First-principles data

At the PBE level, hexagonal V3FeCP2 [P-62m, #189] shows an atomic volume of 11.4 Å³ per atom.

At the PET-OMat-S+D3(BJ) (machine-learned potential) level, orthorhombic AgLiIn2Te4 [Fmm2, #42] shows an atomic volume of 32.5 Å³ per atom.

According to rSCAN, Au has an atomic volume of 17.8 Å³ per atom. Experimentally, Au (Fm-3m) has a volume of 16.88 Å³/atom (293 K, diffraction).

At the CHGNet 0.3.0 (machine-learned potential) level, hexagonal Eu2AuZn2Sb3 [P6_3/mmc, #194] (pressurized to 0.5 GPa) shows an atomic volume of 26.5 Å³ per atom.

At the rev-vdW-DF2 level, trigonal SnW2S8 [P-3m1, #164] shows an atomic volume of 26.4 Å³ per atom.

According to SevenNet-l3i5 (machine-learned potential), tetragonal BaTaNO2 [P4/mmm, #123] has an atomic volume of 14.2 Å³ per atom.

At the PET-OMat-S (machine-learned potential) level, rhombohedral Co4Sn [R-3m, #166] shows an atomic volume of 13.4 Å³ per atom.

At the LDA level, cubic AlSe [Fm-3m, #225] shows an atomic volume of 19.3 Å³ per atom.

According to rev-vdW-DF2, orthorhombic SiGe3 [Imm2, #44] has an atomic volume of 22.5 Å³ per atom.

At the r²SCAN level, fluorite-type PbO2 (pressurized to 1.5 GPa) shows an atomic volume of 12.5 Å³ per atom. Measurements on PbO2 (P42/mnm) at ambient pressure find a volume of 13.87 Å³/atom (diffraction).

According to r²SCAN, tetragonal Ti8MoWIr6 [I4/mmm, #139] has an atomic volume of 15.1 Å³ per atom.

At the PBEsol level, hexagonal Zr4SnC2Se [P-6m2, #187] ((0001) plane strained biaxially by -2.25%) shows an atomic volume of 16.3 Å³ per atom.